Simulation summary

Formula; Symmetry; System; Theory; Remark; Result; experiment
Ca3Mo2O7; Cmc21; -; r2SCAN meta-GGA; without LO-TO splitting; maximum zone-center phonon frequency (no LO-TO splitting) 690 1/cm; -
wurtzite ZnO; P63mc; -; r2SCAN meta-GGA; -; average volume per atom 11.9 A^3/atom; volume 11.80 Å³/atom (diffraction)
Y3SnN2; P63/mmc; -; r2SCAN+rVV10; -; "shear modulus μ 79 GPa; Young's modulus 194 GPa"; -
trigonal BaZn₂V₂O₈; P-3; -; r2SCAN+U; -; average volume per atom 16.8 A^3/atom; -
triclinic Ca₄ZrN₄; P-1; Nb_{Zr}; a hydrogen-like model (on r2SCAN's band mass); a hydrogen-like estimate; "HSE06 donor ionization energy 0.03 eV; distance of the deepest charge transition level from the closer band edge, calculated with HSE06 0.03 eV"; -
(010)-oriented orthorhombic NiB surface; Cmcm; slab: large; r2SCAN meta-GGA; -; "meta-GGA (r2SCAN) adsorption energy for *C 3.15 eV; meta-GGA (r2SCAN) adsorption energy for *O 0.16 eV; E_ads(C) − E_ads(O) (r2SCAN) 2.99 eV"; -
(100)-oriented rock-salt LuBi surface; -; -; r2SCAN meta-GGA; -; specific surface energy 0.55 J m-2; -
orthorhombic Rh₂Sn; Pnma; -; HSE06 hybrid DFT; -; calculated band gap E_g 0.00 eV; -
orthorhombic ZnSiN₂; -; -; the study of doping limits (r2SCAN, against HSE06's band edges); -; "n-type dopability limit below the conduction-band minimum (CBM) 0.75 eV; VBM-referenced Fermi energy at the hole-doping limit 1.45 eV"; -
monoclinic BiBO₃; P2₁/c; -; HSE06 hybrid DFT; -; HSE06 minimum same-k energy spacing from the lowest conduction band to the next near the conduction band minimum (up to 5 eV) 0.00 eV; -
trigonal Ba₂Ni₂Ga; P-3m1; -; r2SCAN+rVV10; -; calculated band gap E_g 0.00 eV; -
orthorhombic SrTi₂O₅; Cmcm; -; r2SCAN meta-GGA; -; average volume per atom 12.2 A^3/atom; SrTi2O5 (Cmm2): volume 24.65 Å³/atom (diffraction)
orthorhombic Sr₃OTe₂; Pnma; -; r2SCAN meta-GGA; -; "mass per unit volume 4.69 g/cm³; energy above the convex hull of competing phases 51 meV/atom; cohesive energy (E_coh) 4.43 eV/atom"; -
Mg3HgTe4; P-43m; Ag on Mg's site; the study of a defect (r2SCAN+rVV10, along one configuration coordinate); -; "full width at half-maximum (FWHM) of the defect-related PL band at 300 K 0.24 eV; defect Huang-Rhys factor S 10.7"; -
Tm2GeTe; R-3m; (10-14) surface; r2SCAN meta-GGA; -; specific surface energy 0.71 J m-2; -
rhombohedral LiSnCl₃; R-3; -; r2SCAN+rVV10; -; average volume per atom 24.7 A^3/atom; -